DFT results

We ran r2SCAN+rVV10 on orthorhombic Ba2BeP2 [#62] and found that its E_form is -1.1 eV atom⁻¹.
When tetragonal LiVN2 [#129] is calculated with the RPA on formation and cohesion (on PBEsol's orbitals), the E_f (RPA) is -0.77 eV atom⁻¹ and the RPA cohesive energy is 4.81 eV atom⁻¹.
We ran r2SCAN meta-GGA on tetragonal CaMn2As2 [#139] and found that its ρ_calc is 4.87 g/cm³, its E_hull (compound itself excluded from the hull) is 84 meV/atom and its cohesion energy is 3.69 eV atom⁻¹.
We ran r2SCAN meta-GGA on bonacinaite (ScAsO4·2H2O) and found that its electronic contribution to the dielectric constant from r2SCAN is 2.78.
We ran r2SCAN meta-GGA on orthorhombic ordered Ni2Sn0.5Ge0.5 [#31] and found that its ρ_calc is 9.33 g/cm³, its E_hull (compound itself excluded from the hull) is 88 meV/atom, its cohesion energy is 4.44 eV atom⁻¹ and its density of states at the Fermi level is 0.52 per eV per atom.
When L12 Pt3Ga is calculated with r2SCAN meta-GGA, the magnetic moment per atom is 0.0 μ_B/atom.
When orthorhombic BiSnO2I [#63] is calculated with HSE06 hybrid DFT, the magnetic moment per atom is 0.0 μ_B/atom.
We ran DFT (PBE) on Mo2ReB2 [P4/mbm] and found that its ρ_calc is 11.74 g/cm³, its cohesion energy is 6.93 eV atom⁻¹ and its density of states at the Fermi level is 0.62 per eV per atom.
When tetragonal NaAuCO3 [#124] is calculated with r2SCAN meta-GGA, the ρ_calc is 3.83 g/cm³ and the cohesion energy is 4.70 eV atom⁻¹.
When Zr2Co11 [R-3m] is calculated with DFT (PBE), the average volume per atom is 13 Å³ per atom.
We ran DFT (PBE) on orthorhombic NaBe4As3 [#63] and found that its average volume per atom is 16 Å³ per atom.
We ran r2SCAN+rVV10 on rhombohedral zinc bromide [#166] and found that its E_form is -1.0 eV atom⁻¹. Measurements on ZnBr2 (I41/acd) find a formation enthalpy of -328 kJ/mol (298 K).
We ran r2SCAN+U on triclinic Li8Ni15Sn4O27 [#1] and found that its E_form is -1.6 eV atom⁻¹.
We ran a Pourbaix diagram (r2SCAN+rVV10, with tabulated energies of ions and oxides) on tetragonal Bi2Th3O7Se2 [#129] and found that its maximum percentage of non-O, non-H atoms lost to dissolution or gas evolution at pH 7 from −0.7 to 0.7 V is 29 %, its volume of oxygen-bearing solid products relative to the original volume at the maximum Pourbaix decomposition energy (pH 7, −0.7 to 0.7 V) is 0.5 and its largest thermodynamic driving force for aqueous decomposition at pH 7 over the −0.7 to 0.7 V potential window is 0.35 eV atom⁻¹.
When cubic cesium lead fluoride [#221] is calculated with r2SCAN meta-GGA, the rigidity modulus is 18 GPa and the modulus of elasticity in tension is 48 GPa.
When monoclinic La4C2Cl5 [#10] is calculated with r2SCAN+rVV10, the average volume per atom is 25 Å³ per atom.